DFT results

Within hybrid DFT (HSE06), CsAgCdTe2 in I-4m2 is found to have a V/N of 34.7 A^3/atom.
rhombohedral Al₂B₃N₃P₂ in R3m, #160 was studied in vdW-DF2, where its V/N equals 11.4 A^3/atom.
Within DFT (PBEsol), Re3SnS4Te4 in R3m is found to have a V/N of 24.3 A^3/atom.
Within DFT (PBEsol), orthorhombic Co₁₃Rh₃ in Cmm2, #35 (-2% biaxial strain parallel to (010)) is found to have a V/N of 10.8 A^3/atom.
Within DFT (PBEsol), orthorhombic LiTaO₃ (lithium metatantalate) in Pnma, #62 is found to have a V/N of 10.2 A^3/atom. In experiments on LiTaO3 (R3c), the volume is 10.57 Å³/atom (293 K, diffraction).
Within DFT (r2SCAN), monoclinic As₄Ca₃Hg₂ in C2/m, #12 is found to have a V/N of 24.1 A^3/atom.
Within rev-vdW-DF2, trigonal ZrMo₂O₈ (zirconium(IV) molybdate) in P3̄m1, #164 (at 3 GPa) is found to have a V/N of 13.3 A^3/atom. Experiment gives ZrMo2O8 (C2/c) at ambient pressure a volume of 13.00 Å³/atom (diffraction).
Within DFT (r2SCAN), orthorhombic FeMn₅ in Amm2, #38 is found to have a V/N of 10.3 A^3/atom.
Ca4SbS2Cl in I4/mmm was studied in OFR2, where its V/N equals 25.2 A^3/atom.
Within DFT (PBEsol), trigonal Co₂Ge₃SiZr₅ in P3m1, #156 is found to have a V/N of 18.2 A^3/atom.
Within PET-MAD-S 1.6 (machine-learned potential), monoclinic PdSe₃SnTe in P2₁, #4 (-2% [010] uniaxial strain) is found to have a V/N of 27.3 A^3/atom.
Within DFT (r2SCAN), rhombohedral Al₅AsIn₂P₆ in R3m, #160 is found to have a V/N of 22.2 A^3/atom.
trigonal F₆NaRhSr in P312, #149 (+0.8% biaxial strain parallel to (0001)) was studied in DFT (r2SCAN), where its V/N equals 15.1 A^3/atom.
tetragonal La₆Se₂Sn₃ in I4/mmm, #139 was studied in DFT (r2SCAN), where its V/N equals 36.5 A^3/atom.
Within DFT (r2SCAN), orthorhombic O₈Ti₃W in Immm, #71 (+1.2% biaxial strain parallel to (001)) is found to have a V/N of 10.9 A^3/atom.
tetragonal MnPt₉Y₂ in I4/mmm, #139 was studied in DFT (r2SCAN) (remark: not the ground state), where its V/N equals 16.5 A^3/atom.
Ti2Ta5 in R-3m (+2% uniaxial strain along [11-20]) was studied in DFT (r2SCAN), where its V/N equals 17.9 A^3/atom.
Within PET-OMAD-S (machine-learned potential), cubic Cu₄IrW in F4̄3m, #216 is found to have a V/N of 12.1 A^3/atom.
ZnZr4In5 in P4/mmm was studied in DFT (PBEsol), where its V/N equals 20.9 A^3/atom.
tetragonal CoInMn₂N in P4/mmm, #123 was studied in DFT (PBEsol), where its V/N equals 11.2 A^3/atom.
Within r2SCAN+rVV10, trigonal GeO₄Si in P3̄m1, #164 is found to have a V/N of 10.0 A^3/atom.
Tl2GeClBr3 in Immm was studied in DFT (r2SCAN), where its V/N equals 33.1 A^3/atom.
Within PET-OMAD-S (machine-learned potential), α-strontium disilicide is found to have a V/N of 22.8 A^3/atom. Experiment gives SrSi2 (P4332) a volume of 23.26 Å³/atom (diffraction).
rhombohedral SrHfO₃ (strontium hafnium oxide) in R3̄c, #167 was studied in MACE-MPA-0 (machine-learned potential), where its V/N equals 14.0 A^3/atom.